DD-r²SCANH with spin-orbit coupling predicts that Sr2Th3Pa2O13 in R-3m has a computed energy band gap of 4.57 eV.
DFT (r2SCAN) predicts that Li3Ba2Ca in P6_3/mmc has a crystal density of 2.29 g cm⁻³, a cohesive energy of the solid of 1.79 eV per atom and an electronic DOS g(EF) of 0.941 per eV per atom.
DFT (r2SCAN) predicts that BaCuBS3 in C2/m has a magnetic moment of 0.00 μ_B/atom.
DFT-PBE predicts that Pb3OF4 in C2 has a volume of 20.7 Å³ per atom.
DFT (r2SCAN) predicts that TmWIr8 in P4/m (remark: 4f levels left out) has a computed energy band gap of 0.00 eV.
rev-vdW-DF2 gives LiSO3F (lithium fluorosulfonate) in C2/m a volume of 13.0 Å³ per atom. Experimentally, it has a volume of 13.50 Å³/atom (diffraction).
hybrid DFT (HSE06) predicts that FeOF (iron oxyfluoride) in Pmn2_1 has a magnetic moment of 0.00 μ_B/atom.
r²SCAN+U+rVV10 gives MnWI5 in C222_1 a largest local moment of 4.59 Bohr magnetons and a saturation magnetization of 0.35 T.
DFT (r2SCAN) gives LiFeCoGe in F-43m a volume of 11.6 Å³ per atom.
hybrid DFT (HSE06) predicts that ilmenite-type sodium bismuthate has a computed energy band gap of 2.65 eV. In experiments on it, the band gap is 2.53 eV.
DFT-PBE predicts that Li13Al2Si2 in R-3m has a ΔEf of -0.18 eV per atom.
an optimally tuned hybrid (PBE-based, with a spin-orbit correction) predicts that IrPSe in P2_13 has a computed difference between the minimum direct gap and the fundamental gap with the optimally tuned hybrid functional of 0.52 eV.